Calculated properties

Calculations on orthorhombic Cd2ZnF6 (space group Immm) with HSE06@PBE yield a theoretical E_gap of 5.20 eV. With r2SCAN, we obtain for tetragonal Hf8N5 (space group P-4m2) (+2.4% uniaxial strain along [001]) a mean atomic volume of 14.3 Å3/atom. Calculations on orthorhombic Pb4Sn2S4TeSe (space group Amm2) (+0.5% biaxial strain in the (001) plane) with PBE yield a lattice parameter a of 6.068 Å, a length of lattice vector b of 6.073 Å, a c-axis lattice parameter of 19.35 Å, a calculated density of 6.524 g cm⁻³, a mean nearest-neighbor separation of 2.825 Å and a smallest first-neighbour distance of selenium of 3.013 Å. With r²SCAN+D3(BJ)-ATM, we obtain for monoclinic Sc4InN5 (space group C2/m) a frequency of the lowest Γ-point optical mode (negative values denote imaginary frequencies) of 134.5 cm-1, a one-third of the trace of the high-frequency dielectric tensor of 8.641 and a direction-averaged n(0) of 2.939. In experiments on unstrained K2Te (Fm-3m), the volume is 46.50 Å³/atom (diffraction). Calculations on antifluorite K2Te (+1% biaxial strain in the (110) plane) with PBE yield a mean atomic volume of 47.2 Å3/atom. Calculations on a two-dimensional (2D) nanosheet of Sb2STe2 (+0.75% biaxial strain in its plane) with PBE+D3 (remark: doubtful) yield an ionisation energy of 6.26 eV. With rev-vdW-DF2, we obtain for a two-dimensional (2D) nanosheet of InSbSe3 (remark: doubtful) an electron affinity χ of 4.78 eV. With r2SCAN, we obtain for monoclinic La2TaSbO8 (space group Cm) (+2% biaxial strain in the (010) plane, other dimensions held) (remark: doubtful: it includes the strain energy of another functional's geometry) a strain energy of 4.758 meV atom⁻¹. Calculations on monoclinic Ba3SrCo4O12 (space group Pm) (spins ferromagnetic) with PBEsol yield a ΔEf of -1.92 eV per atom. Experimentally, RbH2PO4 (P21/c) has a volume of 13.69 Å³/atom (diffraction). Calculations on monoclinic RbH2PO4 (space group P2_1/c) with PBE yield a mean atomic volume of 14.2 Å3/atom. Calculations on monoclinic GaAlO3 (space group Cm) (+2% biaxial strain in the (100) plane) with SevenNet-l3i5 (machine-learned potential) yield a mean atomic volume of 10.5 Å3/atom. In the lab, Ta (Im-3m) shows a bulk modulus of 196 GPa (single crystal, 298 K, ultrasonic pulse superposition). With r2SCAN, we obtain for cubic Ta (space group Im-3m) a bulk modulus B of 202 GPa.